| crystal | symmetry | case | method | remark | result | measured |
|---|---|---|---|---|---|---|
| BaYNiF₇ | No. 15 | - | PBE+U | - | lattice constant a 10.02 Å; lattice constant b 9.856 Å; lattice constant c 7.564 Å; β of the conventional cell 128.6 ° | - |
| Li2PbSn | P4/mmm | +1.5% uniaxial strain along [110] | DFT-PBE | - | lowest optical phonon at the zone centre (negative if imaginary) 15.63 cm⁻¹ | - |
| AgCuCl₂ | No. 115 | - | PBE+D3 | doubtful: it relaxed to a cell whose proportions differ from the given one's by over 8% | electron effective mass 0.32 m_e | - |
| Pb₂HfTiO₆ | No. 123 | - | DFT-PBEsol | - | hole mass (harmonic mean over directions) 0.423 m_e | - |
| ordered Sc₀.₇₅In₀.₂₅N | No. 166 | +2.4% uniaxial strain along [1-100] | DFT-PBE | - | mean transverse strain -0.475 % | - |
| NbS₂F | No. 38 | - | DFT (r2SCAN) | doubtful: it includes the strain energy of another functional's geometry | formation energy -1.38 eV/atom | - |
| TiMoC | No. 160 | - | DFT-PBE | - | density of states within about 0.2 eV of the Fermi level 0.738 states/eV per atom; mean Fermi velocity 2.553 10⁵ m/s; Drude plasma energy (mean over directions) 3.317 eV; Drude plasma energy (in the basal plane) 3.219 eV; Drude plasma energy (along c) 3.505 eV; resistivity times mean free path, ρλ (mean over directions) 13.67 10⁻¹⁶ Ω m² | - |
| ordered Ga₀.₅Al₀.₅N | No. 8 | - | hybrid DFT (HSE06) | - | theoretical smallest direct gap 4.409 eV | - |
| Sr₆Ru₂ZnO₁₂ | No. 12 | +2.4% biaxial strain in the (001) plane | DFT-PBEsol | - | energy relative to the unstrained cell 9.444 meV/atom; mean in-plane stress, positive in tension 4.593 GPa | - |
| La₂Ru₆SiGe₃ | No. 187 | -2.4% biaxial strain in the (0001) plane | DFT-PBEsol | - | volume 16.5 Å³/atom | - |
| rock-salt NaF | Fm-3m | -2% uniaxial strain along [110] | DFT-PBE | - | volume 12.8 Å³/atom | unstrained NaF (Fm-3m): volume = 12.44 Å³/atom (303 K, diffraction) |
| GeTi₃C₃Sn | No. 47 | - | rSCAN | - | volume 12.7 Å³/atom | - |